Calculated properties

Hf2Sb (I4/mmm), substitutional Bi impurity at the Sb site, 1 in 16 | GGA-PBEsol | DOS near EF (about ±0.4 eV) 0.712 states/eV per atom
MoNbN2 (Pmma), neutral missing N atom (next to 2 Mo and 4 Nb), 32-atom cell | r²SCAN+D3(BJ) | DOS near EF (about ±0.4 eV) 0.415 states/eV per atom
Pd9Ti2Y (P4/mmm), substitutional Pt impurity at the Pd site (site 4 of 4), 1 in 18 | r²SCAN | DOS near EF (about ±0.4 eV) 0.291 states/eV per atom
W2NiCoP4 (P-3m1) | M11-L | DOS near EF (about ±0.4 eV) 0.275 states/eV per atom
L10 NiFe (P4/mmm), Sb substituting for Fe, 1 in 16 | GGA-PBEsol | DOS near EF (about ±0.4 eV) 0.797 states/eV per atom | electron spin polarization in an energy window around EF -32.08 % | net spin magnetization integrated over the cell 47.3 Bohr magnetons | highest spin magnetic moment among all atomic sites 2.649 Bohr magnetons
NiPdSr2As4 (Pm), substitutional Pt impurity at the Pd site, 1 in 4 | GGA-PBEsol | DOS near EF (about ±0.4 eV) 0.401 states/eV per atom
Sc4Y (C2/m), neutral missing Sc atom, 30-atom cell | r²SCAN+D3(BJ) | DOS near EF (about ±0.4 eV) 1.679 states/eV per atom
AlZnCu2Se4 (I-42m), substitutional Si impurity at the Al site, 1 in 4 | LDA | DOS near EF (about ±0.4 eV) 0.441 states/eV per atom
Al9PdAg5 (R3) | HSE03+SOC | DOS near EF (about ±0.4 eV) 0.242 states/eV per atom
AlAgY (P31m) | HSE12s | DOS near EF (about ±0.4 eV) 0.474 states/eV per atom
MgRh2BiO6 (R3), neutral Rh-on-Bi antisite, 40-atom cell | GGA-PBEsol (remark: doubtful: the average over energy may be far from the value at the Fermi level itself, and can even change the other way) | DOS near EF (about ±0.4 eV) 0.349 states/eV per atom
cubic palladium diselenide | rVV10+SOC | DOS near EF (about ±0.4 eV) 0.602 states/eV per atom
MoCrSr4O8 (Cmmm) | rSCAN | DOS near EF (about ±0.4 eV) 0.197 states/eV per atom | electron spin polarization in an energy window around EF 47.59 % | highest spin magnetic moment among all atomic sites 2.634 Bohr magnetons
LaGe5 (Immm), substitutional Al impurity at the Ge site (10-fold site), 1 in 20 | HISS | DOS near EF (about ±0.4 eV) 0.325 states/eV per atom
Co2ZrSi2 (I4/mmm), Ir substituting for Co, 25% Ir | MS0 | DOS near EF (about ±0.4 eV) 0.408 states/eV per atom
Mg4Ag3 (R-3) | LDA (remark: doubtful) | DOS near EF (about ±0.4 eV) 0.325 states/eV per atom
PtCoRuTa (Pmmm) | MVS | DOS near EF (about ±0.4 eV) 0.792 states/eV per atom
Cr3Ca2O8 (C2/m) | r²SCAN | DOS near EF (about ±0.4 eV) 0.331 states/eV per atom | electron spin polarization in an energy window around EF 100 % | highest spin magnetic moment among all atomic sites 1.951 Bohr magnetons
PdFe2Nb8Sb4 (C2), substitutional Ti impurity at the Nb site, 1 in 16 | HSE | DOS near EF (about ±0.4 eV) 0.426 states/eV per atom
GaInCo4Y4 (C2) | vdW-DF-cx | DOS near EF (about ±0.4 eV) 0.881 states/eV per atom | electron spin polarization in an energy window around EF -8.04 % | highest spin magnetic moment among all atomic sites 0.375 Bohr magnetons
copper molybdate-III | GGA-PBEsol (remark: not the ground state; doubtful: two programs disagree under PBEsol) | DOS near EF (about ±0.4 eV) 0.228 states/eV per atom
AuYSi (P63/mmc), neutral Au on the Si site, 24-atom cell | r²SCAN+D3(BJ)-ATM+SOC | DOS near EF (about ±0.4 eV) 0.441 states/eV per atom
Pt5MnP (P4/mmm) | HSE | DOS near EF (about ±0.4 eV) 0.317 states/eV per atom | electron spin polarization in an energy window around EF 13.21 % | highest spin magnetic moment among all atomic sites 4.458 Bohr magnetons [measured: ordered moment = 3.051 μB (for Mn, 9 K, powder neutron diffraction)]
Sn4In2CuAu (P3m1), neutral Sn on the Cu site, 32-atom cell | r²SCAN+SOC | DOS near EF (about ±0.4 eV) 0.395 states/eV per atom